- Nb3N5 (Cmcm): HSE06 atomic volume 13 Å³ per atom
- tetragonal VTa2W3 intermetallic (P4/mmm, tetragonal): PBEsol lowest zone-center optical phonon frequency (negative if imaginary) 66.23 cm-1, 300 K lattice-scattering resistivity in the basal plane 6.739 μΩ·cm, ρc (phonon-limited, 300 K) 8.639 μΩ·cm, total EPC strength λ 0.458, mean free path of electrons at 300 K 10.38 nm
- orthorhombic CaMgPb intermetallic (Pnma, orthorhombic): PET-OMAD-S (machine-learned potential) (remark: without LO-TO splitting) highest phonon wavenumber at q = 0 (without LO–TO splitting) 226 cm-1
- Mn2AlB2 MAB phase, biaxially strained by +3% in the (001) plane, cell otherwise fixed: r2SCAN (remark: without LO-TO splitting) highest phonon wavenumber at q = 0 (without LO–TO splitting) 822 cm-1
- rhombohedral Sn4Se3Te (R-3m, rhombohedral): r2SCAN heat of formation -0.4 eV/atom
- anatase HfO2 (I41/amd), at 3 GPa: PBEsol (remark: without LO-TO splitting) highest phonon wavenumber at q = 0 (without LO–TO splitting) 675 cm-1 [experiment: HfO2 (P21/c) at ambient pressure: highest zone-centre phonon 773 cm⁻¹ (Raman scattering)]
- monoclinic barium strontium magnesium arsenide BaSr3Mg2As4 (Cm, monoclinic), -0.75% axial strain in the [001] direction: r2SCAN a-axis length 16.76 Å, unit cell dimension b 4.474 Å, lattice parameter c 7.951 Å, density 4.169 g/cc, average nearest-neighbor distance ⟨dNN⟩ 2.867 Å, minimum first-shell coordination distance d_min of Ba 3.156 Å
- double perovskite MgLa2GeO6, +2% axial strain in the [11-20] direction: r2SCAN εs 26
- rhombohedral potassium copper phosphide K3Cu3P2 (R-3m, rhombohedral): PBEsol (remark: doubtful) εs 12
- trigonal Ti4ZrS5Se5 (P3m1, trigonal): rVV10 (remark: without LO-TO splitting) highest phonon wavenumber at q = 0 (without LO–TO splitting) 342 cm-1
- rhombohedral Ta2VFe3 intermetallic (R-3m, rhombohedral): PBEsol magnetic moment per atom 0.4 μB per atom
- orthorhombic MgIn3 intermetallic (Fmmm, orthorhombic): r2SCAN density of states N(E) averaged over approximately EF ± 0.4 eV 0.383 states/eV per atom
- tetragonal Mg2SSe (P-4m2, tetragonal): PBEsol atomic volume 24 Å³ per atom
- orthorhombic Rb2PdCl3Br (Amm2, orthorhombic): r2SCAN heat of formation -1.6 eV/atom
- 4H-Cu (P6_3/mmc, hexagonal): PBEsol density of states N(E) averaged over approximately EF ± 0.2 eV 0.309 states/eV per atom, mean Fermi speed 10.31 10⁵ m/s
- SrCaAu2Ga2 (P-3m1): r2SCAN+SOC density of states N(E) averaged over approximately EF ± 0.2 eV 0.498 states/eV per atom
- Pb6MgSe7 (I4/mmm): PBEsol average electron effective mass 0.18 m_e
- Mg2Cd3S4Se (R3m): PET-OMAD-S (machine-learned potential) lowest zone-center optical phonon frequency (negative if imaginary) 26.00 cm-1
- trigonal Sc2AgGa3 intermetallic (P3m1, trigonal): MACE-MPA-0 (machine-learned potential) G_VRH 44.70 GPa, Hill Young's modulus EH 111.4 GPa, C11 146.2 GPa, C12 55.27 GPa, C13 45.61 GPa, C33 92.85 GPa
- trigonal Ba3HfTiSnO9 (P3m1, trigonal): vdW-DF-cx computed E_gap 3.0 eV
- monoclinic Sr2P2O7 (C2/m, monoclinic), +3.38% [001]/[010] shear strain: DSH computed E_gap 9.3 eV
- tetragonal strontium selenide Sr2Se3 (I4_1md, tetragonal): PET-OMat-S (machine-learned potential) lowest zone-center optical phonon frequency (negative if imaginary) 24.78 cm-1
- tetragonal magnesium mercury selenide MgHgSe2 (I-42d, tetragonal), -1% axial strain in the [001] direction: LDA lowest zone-center optical phonon frequency (negative if imaginary) 19.08 cm-1
- RbK2TeH (P4/mmm): MACE-MPA-0 (machine-learned potential) atomic volume 32 Å³ per atom